First-principles data

GGA-PBEsol predicts that Ag2GeMgSe4 [I-4] (uniaxial [100] strain of +0.8%) has an atomic volume of 25.2 A^3/atom.

r²SCAN gives Ru3TaTi [Cmcm] (remark: without LO-TO splitting) a highest Γ-point phonon frequency of 308 cm^-1.

r2SCAN+D3(BJ) predicts that Ba2BrH2I [P4mm] has a static relative permittivity of 9.4.

HISS gives CN2Nb2V [I4/mmm] an atomic volume of 10.2 A^3/atom.

GGA-PBEsol predicts that Ir2NbTiY [I-4m2] (remark: without LO-TO splitting) has a highest Γ-point phonon frequency of 287 cm^-1.

GGA-PBEsol gives Cd5Se4Te2Zn [P3m1] a theoretical band-gap energy of 0.00 eV.

HSE06+D3(BJ) gives Al4S4SeTe [Cm] (biaxially strained by -4.5% in the (100) plane) (remark: without LO-TO splitting) a highest Γ-point phonon frequency of 557 cm^-1.

r²SCAN gives AlGa3InN5 [R3m] a hole effective mass (harmonic mean over directions) of 0.557 m₀.

GGA-PBEsol predicts that In2TaTi [P4/mmm] (remark: without LO-TO splitting) has a highest Γ-point phonon frequency of 227 cm^-1.

optB86b-vdW gives MoNbSeTe3 [P3m1] (biaxially strained by +1.5% in the (0001) plane) (remark: doubtful: a missing or small moment may come from starting with too little spin, or none) a total magnetic moment per atom of 0.01 μ_B/atom.

vdW-DF2 predicts that CCuLa2Rh [P4/mmm] has a near-Fermi-level density of states (DOS, window half-width ≈ 0.2 eV) of 0.566 states/eV per atom.

revTPSS gives IrSn2 [Fm-3m] a near-Fermi-level density of states (DOS, window half-width ≈ 0.4 eV) of 0.440 states/eV per atom.

HSE gives AlGa4P2Sb3 [R3m] (cell parameters taken from Ga4AlP2As3) a theoretical minimum direct band gap of 0.488 eV.

GGA-PBEsol gives Ni6SiGa [P4/mmm] a total magnetic moment per atom of 0.10 μ_B/atom.

HSE gives alpha-PbO2-type GeO2 [Pbcn] (+1.5% biaxial strain in the (001) plane, other dimensions held) a theoretical minimum direct band gap of 3.613 eV. In experiments on unstrained GeO2 (rutile, P42/mnm), the band gap is 4.6 eV (single crystal, spectroscopic ellipsometry).

GGA-PBEsol predicts that Cr5Ta [P6/mmm] has an atomic volume of 12.9 A^3/atom.

GGA-PBEsol predicts that LuSc2N [R-3m] has a ρ_calc of 6.313 g/cm3, an average nearest-neighbor distance of 2.462 Å, a unit cell dimension a of 3.209 Å, a c of 24.68 Å and an average nearest-neighbor distance at the 12-coordinate Lu site of 3.326 Å.

r²SCAN gives AlAsIn3N3 [Cm] an atomic volume of 16.6 A^3/atom.

rSCAN predicts that AlIn2PSb2 [I-4m2] has a theoretical band-gap energy of 0.58 eV.

PET-OMAD-S (machine-learned potential) predicts that KLiZnO2 [P3m1] has a Hill-averaged shear modulus GH of 43.78 GPa, an E_VRH of 109.2 GPa, a C11 of 131.2 GPa, a C12 of 46.87 GPa, a C13 of 37.85 GPa and a C33 of 141.6 GPa.

r²SCAN predicts that HfS5Se3Sn3 [R3m] has a formation energy from the elements of -0.73 eV per atom.

PET-MAD-S 1.6 (machine-learned potential) predicts that L12 GaPt3 [Pm-3m] (remark: without LO-TO splitting) has a highest Γ-point phonon frequency of 191 cm^-1.

GGA-PBEsol gives AgCuZr2 [P4mm] an electron-phonon resistivity at 300 K of 16.3 micro-ohm cm.

HSE gives Sc3ZnO [Pm-3m] a Hill-averaged Poisson ratio of 0.186, a longitudinal sound speed in the polycrystalline material of 7.113 km/s, a speed of sound (shear waves, polycrystal) of 4.415 km/s and a Debye temperature from elastic constants of 569.2 K.